Calculated properties

compound, symmetry, system, method, calculated widest band gap in the vicinity of the Fermi level [eV], calculated electronic gap between occupied and empty levels [eV], experiment
breyite (CaSiO₃), "P-1, No. 2", -, vdW-DF-C09, 4.897, 4.897, -
rhombohedral double perovskite Ba₂BiTaO₆, -, "hafnium-on-barium substitution, 1/8 substitution", B3LYP, 2.583, 2.113, "Ba2BiTaO6 (R-3): band gap 3.2 eV (film, 40 nm, optical absorption)"